DFT results

TeSeO6 (space group R-3), +1.2% uniaxial strain along [0001]
functional: evGW0@r2SCAN
theoretical band gap: 2.86 eV

cadmium germanium phosphide chalcopyrite
functional: PBE0
remark: without LO-TO splitting
top optical phonon: 396 cm-1

Cd6S5Se (space group #156)
functional: PET-MAD-S 1.6 (machine-learned potential)
bulk modulus: 59 GPa

Hg3ZnSTe3 (space group #160), +2.4% (11-20) biaxial strain
functional: SevenNet-0 (machine-learned potential)
volume: 33.3 Å³/atom

BaSr3Ca4Sb4 (space group #38)
functional: PBEsol
transverse speed of sound in a polycrystal: 2.385 km/s
elastic Debye temperature: 242.2 K

LaYMn2Co2As4 (space group #21), constrained to the LaYMn2Co2P4 lattice
functional: PBEsol
theoretical band gap: 0.00 eV

TiVGe2Si2 (space group #22)
functional: PET-MAD-S 1.6 (machine-learned potential)
energy of formation: -0.35 eV/atom

SrCa5P3At3 (space group #8), at p = 4.5 GPa
functional: HSE06
theoretical band gap: 2.21 eV

NaInAs2O7 (space group #5)
functional: r2SCAN
volume: 13.3 Å³/atom
lab value: NaInAs2O7 (C2/c): volume = 13.10 Å³/atom (293 K, diffraction)

Ir2PtNi (space group #119)
functional: rMS-RPBEl
density of states within about 0.2 eV of the Fermi level: 1.127 states/eV per atom
mean Fermi velocity: 3.481 10⁵ m/s

Mg6CdO7 (space group R-3m)
functional: PET-MAD-S 1.6 (machine-learned potential)
volume: 9.8 Å³/atom

CaBr3 (space group P-1)
functional: SOGGA11-X
theoretical smallest direct gap: 4.826 eV

ordered CaS0.5Se0.5 (space group #166), +1.5% (0001) biaxial strain
functional: r2SCANh
theoretical band gap: 3.24 eV

LaPt2CuSi2 (space group #164)
functional: WC
density of states within about 0.2 eV of the Fermi level: 0.548 states/eV per atom

PtNi3 (space group R-3m)
functional: PBEsol+SOC
density of states within about 0.2 eV of the Fermi level: 1.672 states/eV per atom
largest spin moment on one atom: 0.700 μB
largest orbital moment on one atom, in size: 0.065 μB

Ca3SnTe4 (space group #121)
functional: r2SCAN
volume: 44.7 Å³/atom

Li2ClI (space group I-42d)
functional: HSE06
theoretical band gap: 5.51 eV

Sc4P3Se (space group Pm-3m)
functional: r2SCAN
volume: 19.1 Å³/atom

Mg2Hf3Cu (space group #123)
functional: r2SCAN
density of states within about 0.2 eV of the Fermi level: 1.017 states/eV per atom
Drude plasma energy (mean over directions): 4.461 eV
Drude plasma energy (in the basal plane): 5.258 eV
Drude plasma energy (along c): 2.095 eV
resistivity times mean free path, ρλ (mean over directions): 10.68 10⁻¹⁶ Ω m²
resistivity times mean free path, ρλ (in the basal plane): 7.609 10⁻¹⁶ Ω m²

NbMo5Pt2 (space group #115)
functional: LDA
remark: doubtful: it includes the strain energy of another functional's geometry
energy of formation: -0.16 eV/atom

WAlO4 (space group #65)
functional: LDA
remark: without LO-TO splitting
top optical phonon: 900 cm-1

WHfS4 (space group #187)
functional: r2SCAN+D3(BJ)
lowest optical phonon at the zone centre (negative if imaginary): 21.35 cm⁻¹

CoPdNi2 (space group P4/mmm)
functional: PBEsol
bulk modulus: 218 GPa

ZnSbP (space group P3m1), on the lattice of HgSbP
functional: r2SCAN+rVV10
theoretical band gap: 0.00 eV